DFT results

Compound & Symmetry & Case & Functional & Enthalpy of formation [eV/atom] & measured \\
\hline
AgLaOSe & R-3m & - & DFT (r2SCAN) & -2.15 & - \\
lutetium oxybromide & R-3m & - & r²SCAN+D4 & -3.19 & - \\
Ag$_2$Tl$_2$TeS & Pmn2$_1$ & - & r²SCAN+rVV10 & -0.24 & - \\
ScBa$_3$S$_4$Cl & I4/mcm & - & DFT (PBE) & -2.14 & - \\
Eu2HfO4 & Cmce & - & DFT (r2SCAN) & -3.42 & - \\
Sc$_2$LiSbO$_6$ & Pmn2$_1$ & - & DFT (PBEsol) & -2.69 & - \\
HfN & Pm-3m & - & DFT (r2SCAN) & -0.85 & HfN (Fm-3m): formation enthalpy -373.6 kJ/mol (298 K, Kubaschewski thermochemical tables) \\
CsMnO4 & R3m & no spin & DFT (r2SCAN) & -1.58 & - \\
CrLiBO$_4$ & I-4 & - & DFT (PBE) & -2.09 & - \\
Lu-Th-Pt compound LuThPt$_2$ & P-1 & - & DFT (r2SCAN) & -1.35 & - \\
Sc-Zn-Ga compound Sc$_2$ZnGa & Amm2 & - & DFT (r2SCAN) & -0.52 & - \\
ScTiCo$_2$H$_6$ (scandium titanium cobalt hydride) & Amm2 & - & DFT (r2SCAN) & -0.40 & - \\
neodymium oxyhydride & Pnma & - & DFT (r2SCAN) & -2.37 & - \\
L12 hafnium trialuminide & - & - & DFT (r2SCAN) & -0.41 & HfAl3 (I4/mmm): formation enthalpy -148 kJ/mol (give or take 0.021, at 300 K, by direct drop calorimetry) \\
Ta$_2$VO$_6$ (tantalum vanadium oxide) & P4$_2$/mnm & - & r²SCAN+U & -3.03 & - \\
CsPbScSe3 & Cmcm & - & r²SCAN+rVV10 & -1.36 & - \\
Ba5H2Se3F10 & P1 & - & r²SCAN+rVV10 & -3.14 & - \\
TaBe4C3 & R-3m & - & DFT (r2SCAN) & -0.37 & - \\
CaReO3 & P21/m & - & DFT (r2SCAN) & -2.29 & - \\
BaGeBr$_6$ & R-3 & - & rev-vdW-DF2 & -1.09 & - \\
Th$_3$NpO$_8$ (thorium neptunium oxide) & R-3m & - & DFT (r2SCAN) & -4.06 & - \\
TiTcSi (titanium technetium silicide) & Pnma & - & DFT (r2SCAN) & -0.74 & - \\
Ti-Rh-In compound Ti$_2$Rh$_2$In & P4/mbm & - & DFT (r2SCAN) & -0.69 & - \\
BaCu2O2 & C222 & - & DFT (r2SCAN) & -1.46 & - \\